CuGa2PS2 (I-4m2); GGA-PBEsol; elastic constant C44 54.23 GPa; isotropic Poisson ratio (VRH) 0.293; polycrystalline longitudinal sound velocity 5.696 km s⁻¹; S-wave velocity of the polycrystalline material 3.083 km s⁻¹; Debye characteristic temperature from elastic data 384.5 K
CaInN (P4/nmm); PET-OMat-S (machine-learned potential); elastic constant C44 53.32 GPa; isotropic Poisson ratio (VRH) 0.233; polycrystalline longitudinal sound velocity 5.077 km s⁻¹; S-wave velocity of the polycrystalline material 2.996 km s⁻¹; Debye characteristic temperature from elastic data 372.0 K
Cs2MgCl4 (I4/mmm); HSE06 hybrid DFT; elastic constant C44 5.30 GPa; isotropic Poisson ratio (VRH) 0.291; polycrystalline longitudinal sound velocity 3.085 km s⁻¹; S-wave velocity of the polycrystalline material 1.676 km s⁻¹; Debye characteristic temperature from elastic data 175.3 K
K5CuBi2 (R-3m); PET-OMat-S (machine-learned potential); elastic constant C44 2.79 GPa; maximum phonon frequency at Γ (simulation cell) 197.1 cm-1; isotropic Poisson ratio (VRH) 0.316
Cs4STe (R-3m); r2SCAN meta-GGA; elastic constant C44 5.40 GPa; isotropic Poisson ratio (VRH) 0.351; polycrystalline longitudinal sound velocity 2.245 km s⁻¹; S-wave velocity of the polycrystalline material 1.075 km s⁻¹; Debye characteristic temperature from elastic data 96.08 K
Y5Cu4Al (P4/mmm); PET-OMat-S (machine-learned potential); elastic constant C44 38.96 GPa; isotropic Poisson ratio (VRH) 0.294; polycrystalline longitudinal sound velocity 4.423 km s⁻¹; S-wave velocity of the polycrystalline material 2.388 km s⁻¹; Debye characteristic temperature from elastic data 285.6 K
Ag3Cu7 (R-3m); EAM (force field); elastic constant C44 31.42 GPa; isotropic Poisson ratio (VRH) 0.383
ScCoFeGe2 (I-4m2); SevenNet-l3i5 (machine-learned potential); elastic constant C44 42.88 GPa; isotropic Poisson ratio (VRH) 0.379; polycrystalline longitudinal sound velocity 5.034 km s⁻¹; S-wave velocity of the polycrystalline material 2.226 km s⁻¹; Debye characteristic temperature from elastic data 303.8 K
MgFe3C (Pm-3m); GGA-PBEsol; elastic constant C44 93.46 GPa; largest on-site spin moment 1.425 Bohr magnetons; isotropic Poisson ratio (VRH) 0.273; polycrystalline longitudinal sound velocity 7.635 km s⁻¹; S-wave velocity of the polycrystalline material 4.270 km s⁻¹; Debye characteristic temperature from elastic data 640.6 K
NiCu2Zn3 (P4/mmm); PET-OMat-S (machine-learned potential); elastic constant C44 79.66 GPa; isotropic Poisson ratio (VRH) 0.339; polycrystalline longitudinal sound velocity 4.632 km s⁻¹; S-wave velocity of the polycrystalline material 2.285 km s⁻¹; Debye characteristic temperature from elastic data 327.8 K
FeCo3Ni8 (P-31m); MEAM (force field); elastic constant C44 78.36 GPa; isotropic Poisson ratio (VRH) 0.305; polycrystalline longitudinal sound velocity 6.051 km s⁻¹; S-wave velocity of the polycrystalline material 3.204 km s⁻¹; Debye characteristic temperature from elastic data 478.1 K
LaFeSi3 (I4mm); PET-OMat-S (machine-learned potential); elastic constant C44 59.47 GPa; isotropic Poisson ratio (VRH) 0.258; polycrystalline longitudinal sound velocity 5.985 km s⁻¹; S-wave velocity of the polycrystalline material 3.419 km s⁻¹; Debye characteristic temperature from elastic data 439.0 K
Zr4NbN4 (I4/m); PET-MAD-S 1.6 (machine-learned potential); elastic constant C44 101.1 GPa; isotropic Poisson ratio (VRH) 0.258; polycrystalline longitudinal sound velocity 7.120 km s⁻¹; S-wave velocity of the polycrystalline material 4.066 km s⁻¹; Debye characteristic temperature from elastic data 571.0 K
V3Rh2 (I4/mmm); PET-MAD-S 1.6 (machine-learned potential); elastic constant C44 77.72 GPa; isotropic Poisson ratio (VRH) 0.336; polycrystalline longitudinal sound velocity 5.670 km s⁻¹; S-wave velocity of the polycrystalline material 2.820 km s⁻¹; Debye characteristic temperature from elastic data 395.8 K
Fe5PtPd2Ni2 (P4mm); MACE-MPA-0 (machine-learned potential); elastic constant C44 104.4 GPa; isotropic Poisson ratio (VRH) 0.308
TaRuAu (I4mm); MACE-MPA-0 (machine-learned potential); elastic constant C44 88.20 GPa; isotropic Poisson ratio (VRH) 0.339
ordered ZrPtGe0.5Si0.5 (R3m); MACE-MPA-0 (machine-learned potential); elastic constant C44 55.12 GPa; isotropic Poisson ratio (VRH) 0.346; polycrystalline longitudinal sound velocity 5.141 km s⁻¹; S-wave velocity of the polycrystalline material 2.495 km s⁻¹; Debye characteristic temperature from elastic data 310.2 K
Sr2YCu3O6 (P4/mmm); MACE-MPA-0 (machine-learned potential); elastic constant C44 8.37 GPa; isotropic Poisson ratio (VRH) 0.363; polycrystalline longitudinal sound velocity 5.016 km s⁻¹; S-wave velocity of the polycrystalline material 2.328 km s⁻¹; Debye characteristic temperature from elastic data 321.9 K
NbAu8 (I4/mmm); PET-OMAD-S (machine-learned potential); elastic constant C44 37.99 GPa; maximum phonon frequency at Γ (simulation cell) 160.7 cm-1; isotropic Poisson ratio (VRH) 0.434; polycrystalline longitudinal sound velocity 3.295 km s⁻¹; S-wave velocity of the polycrystalline material 1.125 km s⁻¹; Debye characteristic temperature from elastic data 148.1 K
Mg3HfNi4 (P4/mmm); MACE-MPA-0 (machine-learned potential); elastic constant C44 55.80 GPa; isotropic Poisson ratio (VRH) 0.295; polycrystalline longitudinal sound velocity 4.571 km s⁻¹; S-wave velocity of the polycrystalline material 2.466 km s⁻¹; Debye characteristic temperature from elastic data 333.4 K
Ag4CuIn (P4/mmm); MACE-MPA-0 (machine-learned potential); elastic constant C44 23.41 GPa; isotropic Poisson ratio (VRH) 0.399; polycrystalline longitudinal sound velocity 3.155 km s⁻¹; S-wave velocity of the polycrystalline material 1.294 km s⁻¹; Debye characteristic temperature from elastic data 166.5 K
ordered BeSn0.5Si0.5Sb2 (I-4); PET-MAD-S 1.6 (machine-learned potential); elastic constant C44 44.20 GPa; maximum phonon frequency at Γ (simulation cell) 512.4 cm-1; isotropic Poisson ratio (VRH) 0.241; polycrystalline longitudinal sound velocity 4.455 km s⁻¹; S-wave velocity of the polycrystalline material 2.603 km s⁻¹; Debye characteristic temperature from elastic data 289.3 K
ordered Sr0.5Ca0.5Cu2Al3 (P6/mmm); PET-OMAD-S (machine-learned potential); elastic constant C44 57.55 GPa; maximum phonon frequency at Γ (simulation cell) 402.5 cm-1; SrCu2Al3–CaCu2Al3 mixing energy (P6/mmm endmembers as reference) 1.412 meV atom⁻¹; isotropic Poisson ratio (VRH) 0.231; polycrystalline longitudinal sound velocity 5.796 km s⁻¹; S-wave velocity of the polycrystalline material 3.429 km s⁻¹
ZrMoN2 (P31m); GGA-PBEsol; elastic constant C44 165.8 GPa; isotropic Poisson ratio (VRH) 0.267; polycrystalline longitudinal sound velocity 7.939 km s⁻¹; S-wave velocity of the polycrystalline material 4.476 km s⁻¹; Debye characteristic temperature from elastic data 657.4 K
chalcopyrite ZnSiP2 (I-42d); MACE-MPA-0 (machine-learned potential); elastic constant C44 57.35 GPa; isotropic Poisson ratio (VRH) 0.295; polycrystalline longitudinal sound velocity 6.749 km s⁻¹; S-wave velocity of the polycrystalline material 3.637 km s⁻¹; Debye characteristic temperature from elastic data 448.4 K [experimental value: Debye temperature 445.2 K (calorimetric, extrapolated to 0 K)]
ordered In0.4Ga0.6Sb (I-4m2); GGA-PBEsol; elastic constant C44 31.79 GPa; isotropic Poisson ratio (VRH) 0.274; Vickers hardness (empirical model) 3.802 GPa; polycrystalline longitudinal sound velocity 3.793 km s⁻¹; S-wave velocity of the polycrystalline material 2.115 km s⁻¹; Debye characteristic temperature from elastic data 223.4 K
TiPdZnAl (F-43m); GGA-PBEsol; elastic constant C44 88.17 GPa; isotropic Poisson ratio (VRH) 0.373
RuCoNiAl (I-4m2); MACE-MPA-0 (machine-learned potential); elastic constant C44 92.37 GPa; isotropic Poisson ratio (VRH) 0.361; polycrystalline longitudinal sound velocity 5.680 km s⁻¹; S-wave velocity of the polycrystalline material 2.646 km s⁻¹; Debye characteristic temperature from elastic data 384.0 K
ScRuIn (P-62m); PET-MAD-S 1.6 (machine-learned potential); elastic constant C44 44.38 GPa; isotropic Poisson ratio (VRH) 0.416
In5Al2P5Sb2 (R3m); PET-OMAD-S (machine-learned potential); elastic constant C44 24.43 GPa; isotropic Poisson ratio (VRH) 0.300; Vickers hardness (empirical model) 4.178 GPa
LaZrPd2 (P4/mmm); PET-OMat-S (machine-learned potential); elastic constant C44 13.80 GPa; isotropic Poisson ratio (VRH) 0.391; polycrystalline longitudinal sound velocity 3.650 km s⁻¹; S-wave velocity of the polycrystalline material 1.543 km s⁻¹; Debye characteristic temperature from elastic data 186.1 K
SrMn2Ge2 (Fmmm); SevenNet-l3i5 (machine-learned potential) (remark: doubtful: it relaxed to a cell whose proportions differ from the given one's by over 8%); elastic constant C44 41.27 GPa; isotropic Poisson ratio (VRH) 0.241; polycrystalline longitudinal sound velocity 3.984 km s⁻¹; S-wave velocity of the polycrystalline material 2.325 km s⁻¹; Debye characteristic temperature from elastic data 286.5 K [experimental value: SrMn2Ge2 (I4/mmm): Debye temperature 346 K (polycrystal, calorimetric, linear Cp/T vs T^2 fit below 4 K)]